First-principles data

Formula  Space group  experiment  Method  εs
Na3AsS4  I-43m  -  r2SCAN meta-GGA  11.6
Cu2HgSiSe4  Pmn21  -  r2SCAN meta-GGA  15.3
NaLa5Ti5O18  R3  -  r2SCAN meta-GGA  83.4
K2Dy4Cu4S9  C2/m  -  r2SCAN meta-GGA  13.5
Cd3I4Cl2  Pmmn  -  r²SCAN+rVV10  10.1
TlNbO4  P2/c  -  r2SCAN meta-GGA  25.5
sodium metatantalate (NaTaO3)  R3c  NaTaO3 (Pnma): static permittivity = 113.8 (polycrystal, microwave measurement at 3.52 GHz)  DFT (PBEsol)  120.6
potassium germanium triiodide (KGeI3)  Cc  -  r²SCAN+rVV10  16.0
Li2BiInTe4  I-42m  -  r²SCAN+rVV10  18.5
Cu2HfTe3  C2/m  -  r2SCAN meta-GGA  18.4
BaTi2SnO6  R3m  -  r2SCAN meta-GGA  111.1
diniobium pentoxide (Nb2O5)  C2  Nb2O5 (amorphous): static permittivity = 40  r2SCAN meta-GGA  35.7
rucklidgeite (PbBi2Te4)  -  -  r²SCAN+rVV10  88.7
KNaAl2Si2O8  P1  -  r2SCAN meta-GGA  6.9
neodymium dititanate (Nd2Ti2O7)  P21/c  Nd2Ti2O7 (P21): static permittivity = 36.5 (ceramic, at 9.1 GHz)  r2SCAN meta-GGA  53.5
thorium titanate (ThTi2O6)  C2/c  -  r2SCAN meta-GGA  34.2
KAlSi2O6  P21  KAlSi2O6 (leucite, I41/a): static permittivity = 7.13 (at radio frequency)  r2SCAN meta-GGA  5.4
BaAgSb  P63/mmc  -  r²SCAN+rVV10  19.6
CsNbMoO6  Cc  -  r2SCAN meta-GGA  35.1
indium orthovanadate (InVO4)  I41/amd  -  r2SCAN meta-GGA  20.2
Li2CuSb  F-43m  -  r2SCAN meta-GGA  22.1
Na2Sr(CO3)2  R-3  -  r2SCAN meta-GGA  7.0
Tl2PdCl4  P4/mmm  -  r²SCAN+rVV10  10.1
Rb2AtI6Br  P1  -  r²SCAN+rVV10  11.7